Calculated properties

La2OCl4 in P21/m, no spin
functional: r²SCAN+rVV10
mass density: 4.66 g/cm3
cohesive energy E_c: 5.48 eV per atom

beta-BiI
functional: r²SCAN+D4
mean atomic volume: 41.5 Å^3/atom
observed: volume = 39.78 Å³/atom (diffraction)

As1 In1 in #119
functional: DFT-PBE
enthalpy of formation: 0.03 eV per atom
observed: As1 In1 (F-43m): formation enthalpy = -58.6 kJ/mol (298 K)

CuMnF4 in P2/c
functional: r²SCAN+U
enthalpy of formation: -2.40 eV per atom

CdTe in P6422
functional: r²SCAN+rVV10
incompressibility: 48 GPa
observed: CdTe (zincblende, F-43m): bulk modulus = 42 GPa (powder, high-pressure XRD)

Tb1 Te1 in #225
functional: r²SCAN+rVV10
enthalpy of formation: -1.56 eV per atom
observed: formation enthalpy = -340 kJ/mol (powder, 298 K, EMF of concentration cells)

La2Co2I in P63/mmc
functional: DFT-PBE
computed band gap E_g: 0.00 eV

Ba3 Cl2 In1 O5 Tl1 in #107
functional: DFT (r2SCAN)
total magnetic moment per atom: 0.00 Bohr magnetons per atom

B2 Ni1 O4 in #15
functional: hybrid DFT (HSE06)
computed band gap E_g: 5.40 eV

La2 O13 Th5 in #166
functional: hybrid DFT (HSE06)
computed min. direct gap: 5.66 eV

Au3 Lu3 Sb4 in #220
functional: hybrid DFT (HSE06)
computed min. direct gap: 1.20 eV

Ag1 Au1 La1 in #12
functional: DFT (r2SCAN)
mass density: 10.22 g/cm3
E_hull (compound itself excluded from the hull): 20 meV per atom
cohesive energy E_c: 4.02 eV per atom
electronic DOS g(E_F): 0.81 per eV per atom

Li1 O6 Y1 Zr2 in #26, element: Li
functional: DFT (r2SCAN)
binding energy of the most weakly bound Li atom: 4.94 eV
deintercalation potential of the least strongly bound Li atom: 4.94 V
negative of the relaxation volume of the lowest-energy Li vacancy: -5.1 Å3
ΔM_tot of the cell on removal of one Li atom: 1 Bohr magnetons

Cs2 Fe1 O5 V1 in #4
functional: DFT (r2SCAN)
total magnetic moment per atom: 0.00 Bohr magnetons per atom

TbCuGa in Pnma
functional: DFT-PBE
enthalpy of formation: -0.52 eV per atom

TiTa3Se2 in P4mm
functional: DFT (r2SCAN)
total magnetic moment per atom: 0.00 Bohr magnetons per atom

Ga1 Ni1 in #191
functional: DFT (r2SCAN)
mass density: 7.69 g/cm3
E_hull (compound itself excluded from the hull): -2 meV per atom
cohesive energy E_c: 4.15 eV per atom
electronic DOS g(E_F): 0.36 per eV per atom

BaZrF6 in Cmme
functional: hybrid DFT (HSE06)
total magnetic moment per atom: 0.00 Bohr magnetons per atom

B4 Mg1 in #62
functional: DFT-PBE
total magnetic moment per atom: 0.00 Bohr magnetons per atom

Co1 H1 O2 in #12
functional: DFT (r2SCAN)
total magnetic moment per atom: 0.00 Bohr magnetons per atom

Li2 O7 Pt3 in #12
functional: DFT (r2SCAN)
mass density: 8.81 g/cm3
cohesive energy E_c: 4.34 eV per atom

Ca2 H1 N1 in #227
functional: G0W0@r²SCAN
smallest direct energy gap from single-shot GW with r²SCAN orbitals and eigenvalues: 2.91 eV
ΔE_g (direct minus fundamental, G0W0 from r²SCAN): 0.03 eV

Cs2 Hg1 Po4 Sn1 in #121, start: r²SCAN
functional: G0W0@r²SCAN
smallest direct energy gap from single-shot GW with r²SCAN orbitals and eigenvalues: 1.59 eV
ΔE_g (direct minus fundamental, G0W0 from r²SCAN): 0.45 eV

PtBr2 in P21/c
functional: r²SCAN+rVV10
total magnetic moment per atom: 0.00 Bohr magnetons per atom

δ-Ni2Al3(11-20) surface, spin polarization neglected
functional: DFT (r2SCAN)
surface energy γ: 1.88 J/m2

Mn1 O4 Sb1 in #14
functional: a test of r²SCAN+U's magnetic order (no splitting calculated)
mean AM spin splitting at the HSE06 level: 0.000 eV

As1 Mg1 Rb1 in #129
functional: DFT-PBE
mean atomic volume: 29.5 Å^3/atom

Cd1 Cs1 La1 Te3 in #63
functional: DFT-PBE
mass density: 5.07 g/cm3
E_hull (compound itself excluded from the hull): -20 meV per atom
cohesive energy E_c: 3.33 eV per atom
observed: density = 5.404 g/cm³ (orthorhombic, calculated from X-ray cell)

BrF in Cc
functional: r²SCAN+rVV10
enthalpy of formation: -0.47 eV per atom

Ni1 P2 Rb2 in #62
functional: DFT (r2SCAN)
total magnetic moment per atom: 0.00 Bohr magnetons per atom

B2 Be1 C2 in #59
functional: DFT (r2SCAN)
total magnetic moment per atom: 0.00 Bohr magnetons per atom

K4V2O7 in C2/m
functional: DFT (r2SCAN)
mass density: 2.51 g/cm3
E_hull (compound itself excluded from the hull): 87 meV per atom
cohesive energy E_c: 4.89 eV per atom